[HSE06 (on a learned potential's structures, which DFT didn't relax again where its forces were small, with any size correction from that potential's own relaxations, and in HSE06's lattice)] ordered PbHf₀.₂₅Ti₀.₇₅O₃ (R3m, no. 160), ion: O, by: vacancy, directions: 3: HSE06 migration energy for three-dimensional vacancy-mediated O diffusion = 0.45 eV
[r2SCAN] K₈Sr₈BiV₇O₃₂ (P1, no. 1), window: 500 740: position of the strongest infrared absorption line in the range 500 to 740 cm⁻¹ = 661 cm^-1, IR intensity of the strongest mode between 500 and 740 cm⁻¹ = 615 km/mol per formula unit, volume-normalized sum of IR mode intensities from 500 to 740 cm⁻¹ = 2.21 km/mol per Å³, fraction of the full-spectrum IR intensity in the strongest line between 500 and 740 cm⁻¹ = 2 %, highest Γ-point phonon frequency without LO–TO splitting = 909 cm^-1
[RPBE] YNiGa (Pnma), (101) surface: DFT (RPBE) adsorption energy for C* = 1.76 eV, *CH₃ adsorption energy ΔE from RPBE = 0.35 eV, RPBE adsorption energy of C relative to that of CH₃ = 1.42 eV
[r²SCAN+rVV10] MgIn₂AlSb₃Te (P1, no. 1): heat of formation = -0.33 eV atom⁻¹
[r2SCAN] HoPaO4 (P42/mmc) (remark: 4f moments left out): magnetization M = 0.00 μ_B/atom
[r²SCAN+U] Mg2Mo3O8 (P63mc): magnetization M = 0.00 μ_B/atom
[r2SCAN] MoOsB4 (Pnma): magnetization M = 0.00 μ_B/atom
[a fit to the RPA's screening (on r²SCAN's bands)] KY₂SbTe₂ (P3̄m1, no. 164): reciprocal screening length = 1.17 Å⁻¹
[r2SCAN] CoIrN₄I₃ (Cmmm, no. 65): largest site-resolved magnetic moment = 2.42 μB, saturation magnetisation μ_0M_s = 0.00 T, lowest energy among non-FM spin configurations, referenced to FM = -40 meV per magnetic atom
[r2SCAN] Zn₅Ga₁₆Sn₃SbAs₂₃ (P1, no. 1), (100) surface, slab: large: adsorption energy E_ads of H at the r2SCAN level = -0.94 eV, adsorption energy E_ads of O at the r2SCAN level = 0.59 eV, r2SCAN-calculated ΔΔE_ads(H − O) = -1.53 eV
[an optimally tuned hybrid (PBE-based)] ordered Mg₀.₅Cd₀.₅Te (I4̄2d, no. 122): tuned SR EXX fraction = 40.5 %, Wannier function spread (tuning orbital) = 3.01 Å²
[HSE06] SrTa₄O₁₁ (P6₃22, no. 182): atomic volume = 13.1 Å3/atom; vs experiment: volume 13.05 Å³/atom (295 K, diffraction)
[HSE06] Sr₆Ca₃Sn₇Se₁₆ (Pm3̄n, no. 223): calculated minimum direct band gap = 0.60 eV
[r2SCAN] La₈LuSc₇SbAsSe₁₂S₈Br₂ (P1, no. 1), (011̄) surface: E_surf = 0.66 J/m²
[HSE06] SrPb2NdGaTi3O12 (P1) (remark: 4f levels left out): calculated energy band gap = 3.32 eV
[r²SCAN+rVV10] Cs₅BiHfO₃ (P2₁/m, no. 11): density ρ = 5.72 g/cm³, signed distance to the hull of all other phases (positive above) = 15 meV/atom, cohesive energy (E_coh) = 4.02 eV atom⁻¹
[r2SCAN] Y3Ge4 (Cmcm): heat of formation = -0.87 eV atom⁻¹
[r²SCAN+rVV10] TlAsO4 (I41/amd): atomic volume = 13.0 Å3/atom
[r²SCAN+rVV10] LaAcO₃ (P3m1, no. 156): density ρ = 8.00 g/cm³, signed distance to the hull of all other phases (positive above) = 8 meV/atom, cohesive energy (E_coh) = 7.01 eV atom⁻¹
[HSE06] ZnCo₂F₆ (P4₂/mnm, no. 136): largest site-resolved magnetic moment = 2.66 μB, saturation magnetisation μ_0M_s = 0.00 T, lowest energy among non-FM spin configurations, referenced to FM = -7 meV per magnetic atom
[r2SCAN] PdSn₂ (I4₁/acd, no. 142), (104) surface: vacuum work function = 4.40 eV
[r²SCAN+rVV10] Mn2Ga2Se5 (P-3m1): interlayer sliding barrier = 1.47 meV/Å², energy barrier for interlayer sliding at the more resistant gap if two exist = 1.47 meV/Å²
[r2SCAN] ordered Hf₀.₅Zr₀.₅O₂ (P2₁2₁2₁, no. 19): ε_elec from r2SCAN = 4.72
[r2SCAN] Ca2ZrO4 (Pmc21): calculated energy band gap = 3.68 eV